Simulation summary

Compound & Space group & System & Functional & Remark & Result & experiment \\
\hline
GeSi2Sn2 & R3m & -0.8% uniaxial strain along [0001] & HSE06 & - & E_strain 0.707 meV/atom; applied uniaxial stress (σ > 0 for tension) -1.060 GPa & - \\
delafossite copper gallium oxide & R-3m & - & LDA & - & average volume per atom 11 Å3/atom & volume = 11.32 Å³/atom (diffraction) \\
TiAuZnSi & Pmmm & - & r2SCAN & - & lowest optical phonon frequency at Γ (imaginary shown as negative) 81.69 cm⁻¹ & - \\
Pb2MgS3 & P-3m1 & - & rev-vdW-DF2 & - & hole conductivity effective mass (directional harmonic mean) 0.235 m_e; Voigt–Reuss–Hill shear modulus 32.39 GPa; Young's modulus E in the Hill approximation 83.07 GPa; C11 97.12 GPa; C12 41.39 GPa & - \\
Ba3As6N8O6 & P-3 & - & r2SCAN & - & electron effective mass m* 0.42 m_e & - \\
rock-salt silver(I) bromide & Fm-3m & - & PBEsol & without LO-TO splitting & highest-frequency Γ mode without LO–TO splitting 88 cm⁻¹ & highest zone-centre phonon = 85 cm⁻¹ (25 K, far-infrared reflection) \\
AsRh2SbTi2 & P-4m2 & - & PBEsol & doubtful & mean electronic dielectric constant ε_∞ 18.98; orientationally averaged refractive index in the long-wavelength limit 4.356 & - \\
AlNb6V & Pm-3 & - & WC & - & density of states within about 0.2 eV of the Fermi energy 1.066 states/eV per atom & - \\